Formula, Symmetry, System, Functional, Remark, Result, lab value
scandium aluminum nitride (Sc₅AlN₆), "C2/m, #12", -, DFT-r2SCAN, -, direction-averaged hole mass mh (harmonic mean) 0.389 m0, -
ordered BiGa₀.₅Al₀.₅O₃, "P6̄m2, #187", -, PW91, -, calculated smallest direct gap 1.697 eV, -
Pb2CuTeO6, I4/m, +2% biaxial strain in the (001) plane, DFT-PBEsol, -, maximum spin magnetic moment on a single atom 0.596 μ_B; energy relative to the unstrained structure 5.432 meV/atom; average in-plane stress (σxx + σyy)/2 (tensile > 0) 3.145 GPa, -
CuIn₂Se₃Br, "P1, #1", "uniaxial ε_[100] = +2%, ε⊥ = 0", DFT-PBE, -, energy relative to the unstrained structure 0.685 meV/atom; uniaxial stress σ (positive in tension) 0.549 GPa, -
Bi₂SeS₂, -, 2D form, DFT-HSE06, -, calculated smallest direct gap 1.961 eV, -
mullite-type Bi₂Al₄O₉, -, -, PBE0@PBE, -, calculated band-gap energy 4.72 eV, -
ordered Mg₀.₇₅Zn₀.₂₅O, "R3m, #160", -, DFT-PBE, -, formation energy per atom -2.31 eV per atom, -
L11 NiCu, R-3m, at 4.5 GPa, DFT-PBE, -, ⟨vF⟩ 3.451 10⁵ m/s, -
sodium gold selenide (NaAu₃Se₂), "P3̄m1, #164", -, vdW-DF-cx, without LO-TO splitting, highest-frequency Γ mode without LO–TO splitting 255 cm⁻¹, -
intermetallic CoNiCuAl₃, "Cmcm, #63", -, DFT-r2SCAN, -, electronic DOS in a window of about ±0.4 eV centered on the Fermi energy 0.468 states/eV per atom, -
ReSSe, "R3m, #160", -, DFT-PBE, -, electronic DOS in a window of about ±0.2 eV centered on the Fermi energy 0.676 states/eV per atom; ⟨vF⟩ 3.598 10⁵ m/s, -
pyrochlore Lu2Zr2O7, Fd-3m, -, r²SCAN+D3(BJ), -, incompressibility 185 GPa, -
pyrite-type stannic oxide, "Pa3̄, #205", -, DFT-PBE, -, volume 11.5 Å^3/atom, SnO2 (P42/mnm): volume = 11.92 Å³/atom (diffraction)
AgPO3, Fd-3m, -, DFT-PBE, doubtful: the gap is so narrow that the bands may be inverted, direction-averaged hole mass mh (harmonic mean) 1.583 m0, -
manganese niobium phosphide (MnNbP₂), "P3̄m1, #164", -, PET-OMat-S (machine-learned potential), -, volume 14.7 Å^3/atom, -
moissanite-6H (silicon carbide), -, starting from P63mc structure 1, RPBE, doubtful: it includes the strain energy of another functional's geometry, structural energy difference relative to the P3m1 form -0.47 meV/atom, -
Al₂NP, "P3m1, #156", under 15 GPa, PET-OMAD-S+D3(BJ) (machine-learned potential), without LO-TO splitting, highest-frequency Γ mode without LO–TO splitting 796 cm⁻¹, -
θ-Al2O3, C2/m, at 10 GPa, DFT-PBEsol, -, CBM effective mass 0.39 m0, -
intermetallic BaAg₂Ga, "R3̄m, #166", +1% (0001) biaxial strain, DFT (LDA), -, electronic DOS in a window of about ±0.2 eV centered on the Fermi energy 0.556 states/eV per atom, -
IrCo, R-3m, "-2.4% biaxial strain in the (0001) plane, other dimensions held", DFT-PBEsol, -, electronic DOS in a window of about ±0.4 eV centered on the Fermi energy 1.241 states/eV per atom; maximum spin magnetic moment on a single atom 1.312 μ_B; energy relative to the unstrained structure 38.62 meV/atom; average in-plane stress (σxx + σyy)/2 (tensile > 0) -22.04 GPa, -
bismuth copper indium oxide (BiCu₂InO₄), "P2/m, #10", -, LAK, -, CBM effective mass 0.59 m0, -
WMo3Te8, Pm, -, rev-vdW-DF2, -, formation energy per atom -0.20 eV per atom, -
InAl₂NAs₂, "Imm2, #44", -, DFT-r2SCAN, -, formation energy per atom -0.44 eV per atom, -
ordered Ga₀.₅Al₀.₅N, "P3m1, #156", -, DFT (LDA), -, calculated band-gap energy 2.60 eV, -